Computed values

Calculations on trigonal ordered Mo0.5W0.5Se2 (space group P-3m1, trigonal) with MACE-MPA-0+D3(BJ) (machine-learned potential) yield a volume of 20.5 Å3/atom.
Calculations on Zn2SSe (space group R3m) (+1.6% uniaxial strain along [0001], other dimensions held) with PBEsol (remark: without LO-TO splitting) yield a top zone-centre optical mode of 290 1/cm.
Calculations on L11 PtCu ((0001) plane strained biaxially by -0.5%) with LDA (remark: doubtful) yield a density of states within about 0.2 eV of the Fermi energy of 0.398 states/eV per atom.
With MACE-MPA-0 (machine-learned potential), we obtain for monoclinic gallium aluminum nitride (Ga2AlN3) (space group Cm, monoclinic) ((001) plane strained biaxially by -0.75%) a volume of 11.2 Å3/atom.
With rev-vdW-DF2, we obtain for titanium nitride (TiN) a density of states within about 0.2 eV of the Fermi energy of 0.421 states/eV per atom, an average vF of 7.040 10⁵ m/s, a Voigt–Reuss–Hill shear modulus of 194.7 GPa, a modulus of elasticity (Hill average) of 476.8 GPa, a stiffness matrix element C11 of 616.7 GPa and a stiffness matrix element C12 of 124.0 GPa. Measurements on it find a shear modulus of 173 GPa (Brillouin scattering), a Young's modulus of 345 GPa, a C11 of 631 GPa (cubic) and a C12 of 165 GPa (cubic).
Calculations on hexagonal zirconium tantalum indium carbide (ZrTaInC) (space group P-6m2, hexagonal) with LAK yield a density of states within about 0.2 eV of the Fermi energy of 0.353 states/eV per atom.
With PET-OMAD-S (machine-learned potential), we obtain for trigonal ordered Mo0.5W0.5N (space group P-3m1, trigonal) (under uniaxial strain of -3.6% in the [0001] direction) a volume of 9.8 Å3/atom.
With PBE, we obtain for orthorhombic silver copper oxide (AgCuO4) (space group Imma, orthorhombic) a maximum first-shell bond length around oxygen of 2.076 Å.
With MACE-MPA-0 (machine-learned potential), we obtain for monoclinic intermetallic ZrNb3 (space group P2/m, monoclinic) a formation energy from the elements of 0.05 eV per atom.
Calculations on trigonal strontium cerium oxide (SrCeO3) (space group P3m1, trigonal) with PBEsol (remark: doubtful) yield an electron effective mass m* of 8.49 m0.
Calculations on rhombohedral Cr3PO7 (space group R3m, rhombohedral) with PBE+U yield a highest spin moment of any atom of 2.970 μB.
With SCAN, we obtain for buetschliite (K2CaC2O6) (remark: doubtful) a hole conductivity effective mass (directional harmonic mean) of 2.271 m0.
Calculations on monoclinic nickel tin antimonide (Ni3Sn2Sb2) (space group C2/m, monoclinic) ((100) plane strained biaxially by +2%) with PBEsol yield a density of states within about 0.2 eV of the Fermi energy of 0.436 states/eV per atom, a strain-induced change in total energy of 7.193 meV atom⁻¹ and a half-trace of the in-plane stress tensor (compression negative) of 3.175 GPa.
With PBE, we obtain for cubic NbN a density of states within about 0.2 eV of the Fermi energy of 0.501 states/eV per atom and a total energy with respect to the I41md structure of 148.0 meV atom⁻¹.
Calculations on rhombohedral potassium zinc bismuth arsenide (K4ZnBiAs) (space group R3m, rhombohedral) ((10-10) plane strained biaxially by -1%) with PET-OMAD-S (machine-learned potential) yield a volume of 38.9 Å3/atom.
Calculations on hexagonal strontium rhodium cobalt arsenide (SrRh3Co3As4) (space group P-6m2, hexagonal) with PBE yield a net spin moment of 0.07 μB/atom.
With SevenNet-0+D3(BJ) (machine-learned potential), we obtain for monoclinic ordered Bi2Se1.5Te1.5 (space group Pm, monoclinic) ((001) plane strained biaxially by +1.5%) a strain-induced change in total energy of 1.784 meV atom⁻¹ and a half-trace of the in-plane stress tensor (compression negative) of 0.629 GPa.
Calculations on cubic CO2 (space group Fm-3m, cubic) with SevenNet-l3i5 (machine-learned potential) yield a formation energy from the elements of 2.07 eV per atom.
With EAM (force field), we obtain for cubic intermetallic Pd2AgAu (space group Fm-3m, cubic) a stiffness matrix element C11 of 143.3 GPa, a stiffness matrix element C12 of 155.8 GPa and a stiffness matrix element C44 of 70.94 GPa.
With optB88-vdW, we obtain for monoclinic intermetallic Nb3W4 (space group Cm, monoclinic) (remark: doubtful: the differences between the cells may be largely numerical noise or rounding) a density of states within about 0.2 eV of the Fermi energy of 0.525 states/eV per atom.
Calculations on tetragonal indium tin telluride (InSnTe2) (space group P4/mmm, tetragonal) with LAK yield a density of states within about 0.2 eV of the Fermi energy of 0.396 states/eV per atom and an average vF of 6.068 10⁵ m/s.
Calculations on C15 ZrFe2 (space group Fd-3m, cubic) with PBE yield a net spin moment of 1.02 μB/atom. Experimentally, ZrFe2 (Fd-3m) has a saturation moment per atom of 1.03 μB (MgCu2 type).
With PET-OMat-S (machine-learned potential), we obtain for rhombohedral ordered Cd0.5Zn0.5Te (space group R3m, rhombohedral) (remark: without LO-TO splitting) a top zone-centre optical mode of 164 1/cm.
Calculations on hexagonal lanthanum iridium silicide (LaIr3Si2) (space group P6/mmm, hexagonal) with r2SCAN yield a formation energy from the elements of -1.01 eV per atom.
With PBE, we obtain for rhombohedral indium copper oxide (InCu3O2) (space group R-3m, rhombohedral) a density of states within about 0.2 eV of the Fermi energy of 0.043 states/eV per atom.
With PET-MAD-S 1.6 (machine-learned potential), we obtain for cubic ordered IrAl0.25Ga0.75 (space group Im-3m, cubic) a volume of 13.7 Å3/atom.
With mBJ, we obtain for SnSiO4 (space group P21) (+3.6% uniaxial strain along [100], other dimensions held) a computed band gap of 4.52 eV.
Calculations on tetragonal rubidium cesium scandium fluoride (Rb2CsScF6) (space group I4/m, tetragonal) ((110) plane strained biaxially by -1.2%) with r2SCAN yield a unit-cell parameter c of 9.588 Å, a volumetric mass density of 3.798 g cm⁻³, a ⟨dNN⟩ of 2.258 Å, a minimum distance from Rb to its nearest neighbors of 2.827 Å, a maximum first-shell bond length around rubidium of 2.851 Å and an ε⊥ (normal to the (110) plane) of 1.265 %.
With PBE, we obtain for beta-Mn2V2O7 ((100) plane strained biaxially by +1%) a volume of 12.7 Å3/atom. Experimentally, unstrained Mn2V2O7 (C2/m) has a volume of 12.85 Å³/atom (diffraction).
With PBE, we obtain for CsLiTa2O6 (space group Fm-3m) (remark: doubtful: it includes the strain energy of another functional's geometry) a formation energy from the elements of -2.49 eV per atom.
Calculations on tetragonal sodium tin sulfide (Na4SnS4) (space group P-42_1c, tetragonal) (under uniaxial strain of +2% in the [110] direction) with r2SCAN yield an electron effective mass m* of 0.36 m0.
Calculations on monoclinic ordered Ga1.5Al0.5O3 (space group Cm, monoclinic) ((001) plane strained biaxially by -0.8%) with PET-OMat-S (machine-learned potential) yield a strain-induced change in total energy of 1.455 meV atom⁻¹ and a half-trace of the in-plane stress tensor (compression negative) of -2.736 GPa.